Simulation summary

LiNaPb$_2$Cl$_6$ in R3 | DFT (PBEsol) | cell volume per atom 26.2 Å³/atom
ordered Mg$_{0.8}$Zn$_{0.2}$Ag in P4/mmm | DFT (PBEsol) | cell volume per atom 17.1 Å³/atom
Zr$_5$C$_4$N in Immm | DFT (PBEsol) | cell volume per atom 12.5 Å³/atom
YFe2GeP in I4mm | SevenNet-0 (machine-learned potential) | cell volume per atom 15.1 Å³/atom
ordered Mn$_8$Si$_{0.5}$Ge$_{0.5}$ in C2/m | hybrid DFT (HSE06) | cell volume per atom 10.5 Å³/atom
W2Rh3Zn in P4/mmm | PET-MAD-S 1.6 (machine-learned potential) | cell volume per atom 14.2 Å³/atom
Ge$_5$C$_3$ in I$\bar{4}$2m | BEEF-vdW | cell volume per atom 14.8 Å³/atom
Ag$_2$GeS$_3$ in P2$_1$/c | DFT (PBEsol) | cell volume per atom 21.2 Å³/atom; vs experiment: Ag2GeS3 (Cmc21): volume = 22.06 Å³/atom (diffraction)
Ag$_2$Al in C2/c | EAM (force field) | cell volume per atom 17.0 Å³/atom
ZrTiAs$_2$Te$_2$ in Imm2 | PET-OMAD-S (machine-learned potential) | cell volume per atom 21.1 Å³/atom
Pt$_5$P$_2$ in C2/c | DFT (PBEsol) | cell volume per atom 15.2 Å³/atom
TlHfS$_2$F in P2$_1$/m | DFT (PBEsol) | cell volume per atom 23.0 Å³/atom
Fe4CoNi2 in Fmm2 | DFT (r2SCAN) | cell volume per atom 11.3 Å³/atom
Ti4Fe2Ir4Pd2ZnGa3 in Fmm2 | MACE-MPA-0 (machine-learned potential) | cell volume per atom 14.2 Å³/atom
Pb$_3$PdO$_4$ in I4/mmm | MACE-MPA-0 (machine-learned potential) | cell volume per atom 16.8 Å³/atom
Al$_2$SiS in I$\bar{4}$2d | HSE12 | cell volume per atom 21.5 Å³/atom
ordered GeSe$_{0.5}$Te$_{0.5}$ in Cm | PET-MAD-S 1.6 (machine-learned potential) | cell volume per atom 25.8 Å³/atom
Li4BaBi2 in R-3m | PET-OMat-S+D3(BJ) (machine-learned potential) | cell volume per atom 24.7 Å³/atom
NaLiAg4Cl6 in Cmmm | DFT (r2SCAN) | cell volume per atom 20.9 Å³/atom
Ni3PtPd8Tl4 in I4/mmm | DFT (PBEsol) | cell volume per atom 15.5 Å³/atom
Zn$_6$TeS$_5$ in P31m | PET-OMAD-S (machine-learned potential) | cell volume per atom 20.5 Å³/atom
HfTaNb in P4/nmm | PET-OMat-S (machine-learned potential) | cell volume per atom 19.7 Å³/atom
LiCrSe$_2$ in P$\bar{3}$m1 | SevenNet-0 (machine-learned potential) | cell volume per atom 18.8 Å³/atom
Cu2GeSe3 in Cmc21 | hybrid DFT (HSE06) | cell volume per atom 21.9 Å³/atom; vs experiment: Cu2GeSe3 (Cc): volume = 21.48 Å³/atom (293 K, diffraction)
Sc$_{10}$FeRu in P$\bar{1}$ | BEEF-vdW | cell volume per atom 21.7 Å³/atom
Ti2PtGe2 in P4/mbm | DFT (PBEsol) | cell volume per atom 15.4 Å³/atom
LiPoSeS in F222 | DFT (PBEsol) | cell volume per atom 23.0 Å³/atom
CaFeO$_2$Br in C2/m | CHGNet 0.3.0 (machine-learned potential) | cell volume per atom 17.9 Å³/atom
SrHfO3 in P4/mbm | DFT-LDA | cell volume per atom 13.2 Å³/atom
PdTl$_2$F$_6$ in Fm$\bar{3}$m | DFT (PBEsol) | cell volume per atom 17.2 Å³/atom
InAsF$_6$ in R$\bar{3}$ | MACE-MPA-0 (machine-learned potential) (remark: doubtful) | cell volume per atom 17.4 Å³/atom
Ni$_2$AgIn$_2$ in P3m1 | PET-OMat-S (machine-learned potential) | cell volume per atom 17.5 Å³/atom